DFT results

crystal	space group	method	remark	result	observed
CsCl-type ZrZn (310) surface	-	r²SCAN	-	WF 3.8 eV	-
monoclinic CuHgInTe3 (010) surface	Cm	r²SCAN	-	E_surf 0.3 J/m²	-
V-phase Sc2AlSi2	-	r2SCAN+rVV10	-	net magnetization 0.0 μB/atom	-
rock-salt ZnO	Fm-3m	B3LYP	without LO-TO splitting	highest Γ-point phonon frequency 199 cm^-1	ZnO (P63mc): highest zone-centre phonon = 552 cm⁻¹ (the silent B1 mode, at 10 K, by inelastic neutron scattering, on a single crystal)